Computed values

We ran LDA on S1 Te5 Ti3 (P3m1) (constrained to the Zr₃STe₅ lattice) and found that its mean density of states in a window of roughly ±0.2 eV centred on EF is 0.588 states/eV per atom.
We ran r2SCAN+D3(BJ) on ordered Cs₁.₅Rb₀.₅Te (P-4m2) and found that its effective mass of electrons is 0.33 m0.
When AsP7 (P1) is calculated with PBEsol+D3(BJ) (remark: doubtful: it includes the strain energy of another functional's geometry), the ΔHf is 0.08 eV per atom.
We ran TASK on Li2PbSe2 (P-3m1) and found that its hole effective mass (harmonic mean over directions) is 0.550 m0.
When Li1 Na1 Se3 Zr1 (C2/m) ((001) biaxial strain, ε = +1.6%) is calculated with PBEsol (remark: without LO-TO splitting), the highest-frequency Γ mode without LO–TO splitting is 273 cm⁻¹.
We ran r²SCAN on Mg3Zr (P4/mmm) and found that its mean density of states in a window of roughly ±0.2 eV centred on EF is 0.576 states/eV per atom, its average Fermi velocity is 5.198 10⁵ m/s, its orientationally averaged unscreened plasma frequency is 4.614 eV, its ħω_p,ab is 5.253 eV, its bulk resistivity × MFP, directional mean is 14.06 10⁻¹⁶ Ω m² and its product of resistivity and electron mean free path in the ab plane is 11.00 10⁻¹⁶ Ω m².
We ran PET-OMat-S (machine-learned potential) on Al4 As1 In2 N5 (Cm) and found that its volume is 13.9 Å³/atom.
We ran optB88-vdW on MnCoNi10 (C2/m) and found that its computed E_gap is 0.00 eV.
We ran r²SCAN on B1 Cd2 (P-3m1) and found that its mean density of states in a window of roughly ±0.2 eV centred on EF is 0.284 states/eV per atom, its orientationally averaged unscreened plasma frequency is 7.684 eV, its ħω_p,ab is 7.958 eV, its Drude ħω_p (c-axis component) is 7.105 eV, its bulk resistivity × MFP, directional mean is 10.37 10⁻¹⁶ Ω m² and its product of resistivity and electron mean free path in the ab plane is 9.741 10⁻¹⁶ Ω m².
When wurtzite boron phosphide ((11-20) biaxial strain, ε = +1.5%) is calculated with HSE06, the computed smallest valence-to-conduction band gap at the same k-point is 3.440 eV, the strain energy is 7.515 meV atom⁻¹ and the mean in-plane stress (negative in compression) is 6.748 GPa. Experiment gives BP (F-43m) a smallest direct gap of 4.25 eV (film, photo- and electroreflectance).
When Al5 N2 P3 (R3m) (uniaxial strain ε = -1.6% along [11-20]) is calculated with r²SCAN, the strain energy is 2.017 meV atom⁻¹ and the uniaxial stress σ (positive in tension) is -2.542 GPa.
We ran r²SCAN on As1 B2 P1 (P-4m2) (-3.6% axial strain along [100] at fixed cross-section) and found that its strain energy is 20.98 meV atom⁻¹ and its uniaxial stress σ (positive in tension) is -15.18 GPa.
When PdAs2 (C2/c) is calculated with LAK, the volume is 21.4 Å³/atom. Measurements on PdAs2 (Pa-3) find a volume of 17.87 Å³/atom (diffraction).
When Rb2Mg2PSb (P4mm) is calculated with HSE06, the computed E_gap is 1.71 eV.
We ran r²SCAN on F1 Na3 O4 (I4/mmm) and found that its ΔHf is -1.25 eV per atom.
When Zn4SSe2Te (R3m) is calculated with Stillinger-Weber (force field), the C44 is 30.58 GPa, the Poisson's ratio (Voigt–Reuss–Hill average) is 0.320, the vL (polycrystal) is 5.184 km/s, the aggregate shear-wave velocity VS is 2.668 km/s and the Debye temperature from elastic constants is 309.7 K.
When Mg1 S1 Se1 Zn1 (R3m) is calculated with mTASK, the computed E_gap is 3.48 eV.
When Au3 B1 Ca1 (P4mm) is calculated with HSE06, the C33 is 186.8 GPa, the C44 is 1.93 GPa and the Poisson's ratio (Voigt–Reuss–Hill average) is 0.435.
We ran PBE0-1/3+SOC on GaTeH (P-1) and found that its computed smallest valence-to-conduction band gap at the same k-point is 2.923 eV.
When Al2 K1 Rb1 S4 (Pm) is calculated with PBEsol, the highest phonon frequency at q = 0 for the cell used in the calculation is 531.2 cm⁻¹.
When Hf3 Mg1 N1 (Pm-3m) is calculated with vdW-DF, the mean density of states in a window of roughly ±0.2 eV centred on EF is 0.556 states/eV per atom.
When Cu1 In2 Li1 Se2 Te2 (Fmm2) is calculated with PET-OMat-S (machine-learned potential), the volume is 29.1 Å³/atom.
We ran r2SCAN0 on Ga1 O3 Si1 (P-31m) and found that its computed E_gap is 6.39 eV.
We ran BLYP on Rh3 Y2 Zr1 (P-3m1) (remark: doubtful: it includes the strain energy of another functional's geometry) and found that its ΔHf is -0.90 eV per atom.
We ran r2SCAN+D4 on Rb2K3AgO2Te (Pmm2) (+3% biaxial strain in the (100) plane) and found that its volume is 32.7 Å³/atom.
We ran mTASK on Be1 Mg3 S2 Se1 Te1 (Cm) (uniaxial strain ε = -0.8% along [010]) and found that its computed E_gap is 5.00 eV.
We ran r²SCAN on tungsten diarsenide (C2/m) ((010) biaxial strain, ε = +1.2%) and found that its volume is 17.3 Å³/atom.
When Ag1 Ni2 S4 V1 (P-42m) (+2.4% axial strain along [110] at fixed cross-section) is calculated with PBEsol (remark: without LO-TO splitting), the highest-frequency Γ mode without LO–TO splitting is 445 cm⁻¹.
When Ag1 Ca1 Ge2 Si1 (I4mm) is calculated with MS0 (remark: doubtful: it includes the strain energy of another functional's geometry), the ΔHf is -0.19 eV per atom.
When Co3In2B2 (Cmmm) is calculated with r²SCAN (remark: without LO-TO splitting), the highest-frequency Γ mode without LO–TO splitting is 823 cm⁻¹.
When B19 WIr ((010) biaxial strain, ε = -2.25%) is calculated with PBEsol (remark: without LO-TO splitting), the highest-frequency Γ mode without LO–TO splitting is 211 cm⁻¹.
When Ga2 Hg1 Se2 (R-3m) is calculated with PBEsol (remark: doubtful: it relaxed to a cell whose proportions differ from the given one's by over 8%), the ΔHf is -0.39 eV per atom.